Computed values

Formula & Space group & System & Theory & Result & observed \\
\hline
TiNiGa & P-62m & - & r2SCAN & unit cell dimension a 6.702 Å; lattice constant c 3.157 Å; volumetric mass density 7.151 g/cc; average nearest-neighbor distance 2.482 Å & a = 6.798, c = 3.167 Å (diffraction) \\
LuHfNO2 & Imma & - & B1WC & photon energy at which the absorption coefficient reaches 10 μm⁻¹ 3.879 eV; 589 nm reflectivity 18.15 %; n(589 nm) 2.484; optical extinction coefficient at a wavelength of 589 nm 0.038; n(193 nm) 2.536; optical extinction coefficient at a wavelength of 193 nm 1.561 & - \\
LaCN2Cl & P21/m & ε_biax = -1.2% in the (001) plane & MACE-MPA-0 (machine-learned potential) & cell volume per atom 15.8 Å³ per atom & unstrained LaCN2Cl (P21/m): volume = 15.92 Å³/atom (diffraction) \\
LaCuO3 & R-3c & -0.5% biaxial strain in the (0001) plane & HSE06 & calculated energy gap 0.00 eV & - \\
Ga5H9 & I4mm & at 2 GPa & LDA & calculated direct gap Eg,dir 1.062 eV & - \\
C8H14O4 & P1 & +0.5% biaxial strain in the (010) plane & r2SCAN+D3(BJ) & average in-plane stress (tensile positive) 0.080 GPa & - \\
Au2Ge & Fm-3m & - & PET-OMat-S (machine-learned potential) & ΔEf 0.05 eV/atom & - \\
La4AgS7 & C2/m & - & r2SCAN & cell volume per atom 25.2 Å³ per atom & - \\
HfVS3Se & Pm & - & rVV10 & ΔEf -1.18 eV/atom & - \\
body-centered tetragonal indium & - & under uniaxial strain of +3% in the [001] direction & PBEsol & cell volume per atom 25.9 Å³ per atom & unstrained In (I4/mmm): volume = 26.02 Å³/atom (diffraction) \\
LaZnAl2Ga & I4mm & - & PBEsol & cell volume per atom 19.6 Å³ per atom & - \\
Sc2S3 (scandium(III) sulfide) & Fddd & under uniaxial strain of -0.8% in the [001] direction & PBEsol & harmonic mean of the directional hole effective masses 0.399 m_e; strain energy 0.449 meV atom⁻¹; σ (uniaxial, tension positive) -0.879 GPa & - \\
Ta4P5 & I4/m & - & PBEsol & near-Fermi-level density of states (DOS, window half-width ≈ 0.2 eV) 0.472 states/eV per atom & - \\
C5H3ClN2O2 & P1 & at 2 GPa & r2SCAN+D4 & cell volume per atom 10.2 Å³ per atom & C5H3ClN2O2 (P1) at ambient pressure: volume = 11.50 Å³/atom (100 K, diffraction) \\
TiNi4Al5 & P4/mmm & - & TM & near-Fermi-level density of states (DOS, window half-width ≈ 0.2 eV) 0.503 states/eV per atom & - \\
La2GeCl2 & R-3m & - & rev-vdW-DF2 & ΔEf -1.81 eV/atom & - \\